SCAN+rVV10 predicts that tetragonal Al₃P₂As [No. 119] has a calculated lowest direct band-gap energy E_dir of 2.158 eV.
r²SCAN gives rhombohedral Lu₄Ca₃O₉ [No. 155] a ΔH_f of -3.5 eV atom⁻¹.
PBEsol gives orthorhombic Ni₃AlBa₂Ge₄ [No. 21] a ρ_calc of 6.468 g/cm^3, an average nearest-neighbor distance of 2.552 angstrom, a cell length a of 5.953 angstrom, a lattice parameter b of 11.27 angstrom, a unit-cell edge length c of 5.879 angstrom and a mean nearest-neighbour (NN) distance of aluminum for a coordination number of 4 of 2.512 angstrom.
PBEsol predicts that Ca2Ta2O7 [Fd-3m] (at 2.5 GPa) has a low-frequency dielectric constant of 56. In experiments on Ca2Ta2O7 (monoclinic weberite polytype) at ambient pressure, the static permittivity is 22.6 (ceramic, microwave frequency, corrected for porosity).
MS-PBEl predicts that cubic perovskite cesium magnesium trichloride (remark: doubtful) has a hole eff. mass (directional harmonic avg.) of 1.481 m₀.
PET-MAD-S 1.6 (machine-learned potential) predicts that orthorhombic Sc₃As₂S [No. 71] (-3% equibiaxial strain in (100)) has a lowest q = 0 optical phonon frequency ν_opt (minus sign if imaginary) of 109.6 cm⁻¹.
LC-ωPBE+SOC gives tetragonal TiHfN₂S [No. 107] (+0.5% equibiaxial strain in (001)) a lowest q = 0 optical phonon frequency ν_opt (minus sign if imaginary) of 55.43 cm⁻¹.
r2SCANh gives scheelite scandium vanadate (+0.75% equibiaxial strain in (001)) a calculated lowest direct band-gap energy E_dir of 3.708 eV, a strain energy of 1.295 meV per atom and an avg. in-plane stress (+ = tension) of 2.635 GPa. Experimentally, unstrained ScVO4 (I41/amd) has an optical gap of 3.49 eV (77 K, lowest band of the luminescence excitation spectrum).
DD-r2SCANH gives tetragonal Ga₂Ca₃O₆ [No. 139] a calculated lowest direct band-gap energy E_dir of 5.439 eV.
r²SCAN gives Mg5SSe4 [I4/mmm] (+1.5% biaxial strain in the (001) plane, other dimensions held) a strain energy of 4.425 meV per atom and an avg. in-plane stress (+ = tension) of 2.271 GPa.
HSE06 predicts that monoclinic Ca₆SeTe₃S₂ [No. 5] has a calculated lowest direct band-gap energy E_dir of 2.863 eV.
BEEF-vdW gives rhombohedral Zn₂CdMg₂O₅ [No. 166] a mean atomic volume of 11 Å³ per atom.
SevenNet-0 (machine-learned potential) predicts that chalcopyrite BeGeN₂ has a lowest q = 0 optical phonon frequency ν_opt (minus sign if imaginary) of 233.7 cm⁻¹.
TASK gives cubic Nb₂HfO₇ [No. 205] a calculated energy band gap of 4.8 eV.
LDA predicts that YZrSnC [P-3m1] has a mean atomic volume of 19 Å³ per atom.
PBEsol gives orthorhombic Ni₂TaHf₃ [No. 42] a bulk modulus B of 163 GPa.
vdW-DF2 predicts that rhombohedral SrBaAsBr [No. 160] has a lowest q = 0 optical phonon frequency ν_opt (minus sign if imaginary) of 51.57 cm⁻¹.
r2SCAN+SOC gives tetragonal CdAgCa₂ [No. 123] a density of electronic states g(E) within roughly 0.2 eV on either side of the Fermi level of 0.714 states/eV per atom.
r²SCAN gives ZrPtCoAl [F-43m] (remark: not the ground state) a ρ_calc of 9.870 g/cm^3, an average nearest-neighbor distance of 2.730 angstrom, a cell length a of 6.304 angstrom and an average distance from the Pt site to its 8 nearest neighbors of 2.730 angstrom.
r2SCAN+D3(BJ) gives Be2Cd2Se3S [Cm] a hole eff. mass (directional harmonic avg.) of 0.412 m₀.
LDA predicts that hexagonal barium disilicide [No. 191] (-3% equibiaxial strain in (112̄0)) has a density of electronic states g(E) within roughly 0.2 eV on either side of the Fermi level of 0.491 states/eV per atom, a Fermi-surface average of v_F of 5.426 10⁵ m/s and an avg. in-plane stress (+ = tension) of -3.651 GPa.
PET-OMAD-S+D3(BJ) (machine-learned potential) gives orthorhombic Al₂Te₅ [No. 36] (+1% equibiaxial strain in (001)) (remark: without LO-TO splitting) a maximum zone-center phonon frequency (no LO-TO splitting) of 372 cm⁻¹.
PBEsol gives tetragonal VTiGe [No. 129] a cell length a of 3.543 angstrom, a unit-cell edge length c of 6.998 angstrom, a ρ_calc of 6.482 g/cm^3, an average nearest-neighbor distance of 2.555 angstrom and a mean nearest-neighbour (NN) distance of vanadium for a coordination number of 8 of 2.534 angstrom.
LAK gives beta-tin a mean atomic volume of 30 Å³ per atom. When it is measured, the volume is 27.05 Å³/atom (diffraction).